DFT results

compound; space group; functional; volume [Å³ per atom]; lab value
tetragonal Sr2ZrRuO6; I4/m, no. 87; MACE-MPA-0 (machine-learned potential); 13; -
fcc lanthanum; -; DFT-PBEsol; 34; volume 37.03 Å³/atom (diffraction)
tetragonal SrCa2PbO; P4/mmm, no. 123; LAK; 25; -
orthorhombic Sn2S3Se; Pmc21, no. 26; PBE+D3(BJ); 23; -